Computed values

Calculations on Li4Fe3CoO8 (space group C2/m) with PBE+U yield a volume per atom of 9 A^3/atom. With MACE-MPA-0 (machine-learned potential), we obtain for M'-YTaO4 (space group P2/c) (+3% biaxial strain in the (100) plane) a volume per atom of 13 A^3/atom. Measurements on unstrained YTaO4 (P2/c) find a volume of 12.22 Å³/atom (diffraction). Calculations on TiTaAl4 (space group Amm2) (+2% biaxial strain parallel to (010)) with PBE yield a volume per atom of 16 A^3/atom. With r2SCAN, we obtain for B2 ScAg (space group Pm-3m) a volume per atom of 20 A^3/atom. As measured, it has a volume of 19.86 Å³/atom (diffraction). With PW91, we obtain for CsRbCd2F6 (space group Fm-3m) (+2% uniaxial strain along [111]) a volume per atom of 19 A^3/atom. With PBE, we obtain for Zn4S3Se (space group P3m1) a volume per atom of 21 A^3/atom. Calculations on Lu2Fe3Co4B3 (space group P6/mmm) with PBE yield a volume per atom of 12 A^3/atom. Calculations on EuScMn4P4 (space group P2/m) (+1.6% [010] uniaxial strain) with PBEsol yield a volume per atom of 15 A^3/atom. With PBE, we obtain for layered hexagonal AlN (space group P63/mmc) a volume per atom of 10 A^3/atom. Experimentally, AlN (P63mc) has a volume of 10.43 Å³/atom (diffraction). With RPBE, we obtain for α-quartz silica (-2% biaxial strain parallel to (0001)) a volume per atom of 13 A^3/atom. Experiment gives unstrained SiO2 (P3221) a volume of 12.57 Å³/atom (diffraction). With PBE, we obtain for BaPbHf2O6 (space group P4/mmm) a volume per atom of 14 A^3/atom. Calculations on Fe5Pt3Ni4 (space group Pm) (+1.2% biaxial strain parallel to (001)) with EAM (force field) yield a volume per atom of 12 A^3/atom. Calculations on RbNiAsO4 (space group R-3) with PBE+U yield a volume per atom of 16 A^3/atom. Calculations on KBiO2 (space group R-3m) with PBE yield a volume per atom of 18 A^3/atom. When KBiO2 (C2/c) is measured, the volume is 18.92 Å³/atom (diffraction). With PET-MAD-S 1.6+D3(BJ) (machine-learned potential), we obtain for AlB3N4 (space group Imm2) a volume per atom of 11 A^3/atom. With PET-MAD-S 1.6 (machine-learned potential), we obtain for Li2Ca4HgCd (space group R-3m) a volume per atom of 28 A^3/atom.